Computed values

Formula, Space group, System, Method, Result, lab value
(110) Al2BiAs surface, I-42d, -, r2SCAN+rVV10, IP 5.01 eV, -
Sr2CaPd3O6, Fmmm, -, DFT (r2SCAN), ρ_calc 5.95 g/cm³; E_hull (compound itself excluded from the hull) 85 meV/atom; energy of cohesion 4.74 eV atom⁻¹, -
Li2MgCl4, Imma, -, r2SCAN+rVV10, V/N 19.8 Å³ per atom, -
InS, P63/mmc, -, HSE06+D3, calculated band gap 1.70 eV, "InS (β, orthorhombic, Pnnm): band gap 2.07 eV (indirect)"
Zr7NbC8, Fm-3m, -, DFT (r2SCAN), ρ_calc 6.71 g/cm³; E_hull (compound itself excluded from the hull) -1 meV/atom; energy of cohesion 7.67 eV atom⁻¹; density of states at the Fermi energy 0.17 per eV per atom, -
SrLuCuSe3, Cmcm, -, DFT (r2SCAN), calculated band gap 1.38 eV, -
CaMg12Cd3Te16, I-43m, -, HSEsol, calculated band gap 2.89 eV, -
NaPt2Se3, P-3m1, -, r2SCAN+rVV10, enthalpy of formation -0.64 eV atom⁻¹, -
Na2MgSi2O6, Fdd2, -, DFT (r2SCAN), enthalpy of formation -2.78 eV atom⁻¹, -
CaYCuSe3, Cmcm, -, DFT (r2SCAN), enthalpy of formation -1.74 eV atom⁻¹, -
Co3AlSi5, C2/c, -, DFT (r2SCAN), bulk modulus B 181 GPa, -
Ga4SnSb2Te, I-4, -, hybrid DFT (HSE06), enthalpy of formation -0.22 eV atom⁻¹, -
Ca3YNi8, R3m, -, DFT (LDA), magnetic moment per atom 0.00 Bohr magnetons per atom, -
Fe2Pt, I41/amd, -, DFT (r2SCAN), enthalpy of formation -0.22 eV atom⁻¹, -
PdH6C4O4, P21/m, -, r2SCAN+rVV10, V/N 10.8 Å³ per atom, "volume 11.56 Å³/atom (293 K, diffraction)"
Ba2Pt3, Cmce, -, DFT (r2SCAN), ρ_calc 11.31 g/cm³; E_hull (compound itself excluded from the hull) -28 meV/atom; energy of cohesion 5.13 eV atom⁻¹; density of states at the Fermi energy 0.26 per eV per atom, -
AsSe, Pbcn, -, r2SCAN+D4, ρ_calc 5.16 g/cm³; E_hull (compound itself excluded from the hull) 18 meV/atom, "AsSe (monoclinic, P21/c): density 4.811 g/cm³"
WAl3, I4/mmm, -, DFT (r2SCAN), ρ_calc 7.37 g/cm³; E_hull (compound itself excluded from the hull) 77 meV/atom; energy of cohesion 4.81 eV atom⁻¹; density of states at the Fermi energy 0.60 per eV per atom, -
hexagonal GeSb4Te7, P-3m1, -, DFT (r2SCAN), shear modulus G 17 GPa; Young's modulus of elasticity 41 GPa, -
hexagonal perovskite Ba5Ta4O15, -, -, DFT (r2SCAN), shear modulus G 68 GPa; Young's modulus of elasticity 172 GPa, -
Cu5Sn2S7, C2, (112) surface, DFT (r2SCAN), "r2SCAN E_ads(H2O, molecular) -0.38 eV", -
(01-14) Mn5Co6Ge surface, P-3m1, -, DFT (r2SCAN), surface energy 2.31 J m⁻², -
HfGeTe3, Pnma, -, DFT (r2SCAN), shear modulus G 10 GPa; Young's modulus of elasticity 25 GPa, -
BaCu4S4, I4/m, -, r2SCANh, magnetic moment per atom 0.00 Bohr magnetons per atom, -